First-principles data

PET-MAD-S 1.6 (machine-learned potential) predicts that Li8PtO6 [R-3] has a volume of 8.4 Å³/atom. PBEsol gives C11b Hf$_2$Cu a bulk modulus of 131 GPa. r²SCAN predicts that PtIn$_2$ [Fm$\bar{3}$m, #225] has a volume of 21.9 Å³/atom. When it is measured, the volume is 21.37 Å³/atom (diffraction). PBEsol gives ordered ZnTe$_{0.5}$S$_{0.5}$ [P$\bar{4}$m2, #115] a volume of 23.4 Å³/atom. r²SCAN predicts that ordered Mg$_{0.75}$Zn$_{0.25}$O [Pm$\bar{3}$m, #221] ((001)-plane biaxial strain: -2%) has a volume of 9.1 Å³/atom. PBEsol predicts that rutile-type RuO$_2$ (uniaxial [110] strain of +0.75%) has a density of states within about 0.2 eV of the Fermi level of 0.580 states/eV per atom, a Drude plasma energy (mean over directions) of 3.659 eV, a resistivity times mean free path, ρλ (mean over directions) of 11.53 10⁻¹⁶ Ω m², an energy relative to the unstrained cell of 0.814 meV/atom and a uniaxial stress, positive in tension of 3.264 GPa. When unstrained RuO2 (P42/mnm) is measured, the plasma energy is 5.22 eV (Drude term of Drude-Lorentz fit, bulk). PBEsol gives rock-salt MgS (10 GPa) a bulk modulus of 118 GPa. Experimentally, MgS (Fm-3m) has a bulk modulus of 78.9 GPa (powder, high-pressure equation of state). PBEsol gives HfB$_2$ [P6/mmm, #191] (cell parameters taken from TiB$_2$) a phonon-limited resistivity at 300 K of 3.1 μΩ cm. Measurements on unstrained HfB2 (hexagonal, P6/mmm) find a resistivity of 8.8 μΩ cm (298 K).